Computed values

[HSE06] orthorhombic ordered In0.75Al0.25P0.75Sb0.25 (space group Pmm2, no. 25), +1% isotropic strain within the (100) plane (remark: without LO-TO splitting): top zone-centre optical mode = 382 cm-1
[HSE06] orthorhombic NaKS (space group Pnma, no. 62) (remark: without LO-TO splitting): top zone-centre optical mode = 345 cm-1
[PET-OMAD-S+D3(BJ) (machine-learned potential)] monoclinic H2SO4 (space group C2/c, no. 15) (remark: without LO-TO splitting): top zone-centre optical mode = 2734 cm-1
[HSE06] InAlSb2 (space group P-4m2), +1.6% biaxial strain in the (001) plane, other dimensions held (remark: without LO-TO splitting): top zone-centre optical mode = 315 cm-1
[PET-OMat-S (machine-learned potential)] tetragonal MnCoCaGe2 (space group I-4m2, no. 119), +0.5% isotropic strain within the (001) plane (remark: without LO-TO splitting): top zone-centre optical mode = 278 cm-1
[PBEsol] cubic NbO (space group Pm-3m, no. 221), +3% isotropic strain within the (110) plane (remark: without LO-TO splitting): top zone-centre optical mode = 483 cm-1
[r2SCAN] cubic Al2Mg6N (space group Fm-3m, no. 225) (remark: without LO-TO splitting): top zone-centre optical mode = 476 cm-1
[PBEsol] tetragonal Hf2Si (space group I4/mcm, no. 140), uniaxial strain ∥ [110]: +2% (remark: without LO-TO splitting): top zone-centre optical mode = 355 cm-1
[PET-MAD-S 1.6 (machine-learned potential)] NiGe (space group P4/nmm), -3% biaxial strain in the (110) plane (remark: without LO-TO splitting): top zone-centre optical mode = 352 cm-1
[r2SCAN+rVV10] monoclinic Sn3O4 (space group P21/c, no. 14), uniaxial strain ∥ [001]: -1% (remark: without LO-TO splitting): top zone-centre optical mode = 726 cm-1; vs observed: Sn3O4 (monoclinic, P21/c): highest zone-centre phonon 700 cm⁻¹ (film, 295 K, Raman)
[PBEsol] rhombohedral InTi2C (space group R3m, no. 160) (remark: without LO-TO splitting): top zone-centre optical mode = 652 cm-1
[PBEsol] orthorhombic SrO2 (space group Cmcm, no. 63), uniaxial strain ∥ [001]: +1.5% (remark: without LO-TO splitting): top zone-centre optical mode = 901 cm-1; vs observed: unstrained SrO2 (I4/mmm): highest zone-centre phonon 865 cm⁻¹ (powder, Raman)